DFT results

Compound; Symmetry; System; Functional; Calculated band gap Eg [eV]; lab value
K4BeSb2; R-3m, No. 166; start: r²SCAN; GW (G0W0@r2SCAN); 2.30; -
BaMg2Bi2; Pnma, No. 62; -; HSE06; 0.98; -
KUS3; Pnma, No. 62; -; HSEsol; 1.82; -
Mg11HgAs8; C2, No. 5; -; HSE06; 1.71; -
chalcopyrite copper indium sulfide; I-42d, No. 122; -; HSE06; 1.20; band gap 1.5 eV (chalcopyrite)
Li6Zn2In4Ga8Se12S5; P3m1, No. 156; start: r²SCAN; GW (G0W0@r2SCAN); 1.85; -
RbTlS2; R-3m, No. 166; -; r2SCAN+rVV10; 1.20; -
Al2Si2O7; P-1, No. 2; -; HSE06; 7.01; -
Re3Ru2OsB9; P-62m, No. 189; -; r2SCAN; 0.00; -
Na2BiInSe4; P2/c; -; HSE06; 1.36; -
Sc4MgB4ON2; R-3m, No. 166; -; r2SCAN; 0.00; -
MoSe2 (molybdenum diselenide); R3m, No. 160; -; HSE06+D3; 1.14; MoSe2 (3-layer polytype, R3m): optical gap 1.4 eV (nanostructure, 2 layers, 4 K, photoluminescence)